Zn6S4SeTe [P3m1]; DFT (r2SCAN) (remark: doubtful: it includes the strain energy of another functional's geometry); formation energy: -0.84 eV per atom
ordered Mg0.125Zn0.875O [Pm], -1.5% uniaxial strain along [001]; DFT (PBE); electron effective mass: 0.18 electron masses
Sc2O2Se [I4/mmm]; DFT (PBE); density: 4.426 g/cm³; mean distance to the nearest neighbour: 2.299 Å; lattice constant a: 3.634 Å; lattice constant c: 11.41 Å; mean distance from the Sc site to its 4 nearest neighbours: 2.085 Å
HfNCl [R-3m], +1.5% biaxial strain in the (0001) plane, other dimensions held; PBE+D3(BJ); lowest optical phonon at the zone centre (negative if imaginary): 107.2 cm⁻¹; mean electronic relative permittivity: 5.046; long-wavelength refractive index (mean over directions): 2.246; birefringence (extraordinary less ordinary index): -0.372
Mg3Zn5O8 [Pm]; LAK (remark: doubtful: it includes the strain energy of another functional's geometry); formation energy: -2.23 eV per atom
L12 LaPd3 [Pm-3m], -1% biaxial strain in the (001) plane; DFT (PBE); volume: 18.8 Å³ per atom; vs lab value: unstrained LaPd3 (Pm-3m): volume = 18.85 Å³/atom (diffraction)
ordered W0.125Mo0.875N [P3m1], +0.5% biaxial strain in the (0001) plane; DFT (PBEsol); volume: 9.9 Å³ per atom
ordered GaAs0.75Sb0.25 [R3m], -2.4% biaxial strain in the (0001) plane, other dimensions held; DFT (r2SCAN) (remark: doubtful: the gap is so narrow that the bands may be crossed or inverted); theoretical smallest direct gap: 0.139 eV; vs lab value: GaAs0.75Sb0.25 (alloy, F-43m): band gap = 1.08 eV (film, 300 K, photoemission)
ZnSnO2 [P4mm]; DFT-LDA; theoretical smallest direct gap: 1.764 eV
NbIr2RuO8 [Cmm2], -0.8% uniaxial strain along [001]; vdW-DF-cx; magnetic moment: 0.00 μB per atom
In2Ag [R3m], +1.5% uniaxial strain along [11-20]; DFT-LDA (remark: doubtful: the cells may differ in a second way, such as a distortion that only some of them made, so their differences needn't come from the stated change); volume: 21.7 Å³ per atom; vs lab value: unstrained In2Ag (I4/mcm): volume = 22.17 Å³/atom (diffraction)
Zn2MgO3 [I-4m2]; r²SCAN+rVV10 (remark: doubtful: it includes the strain energy of another functional's geometry); formation energy: -2.10 eV per atom